cobaltosic oxide in No. 227; r2SCAN meta-GGA; mean atomic volume 9 Å³/atom; vs experimental value: volume = 9.37 Å³/atom (diffraction)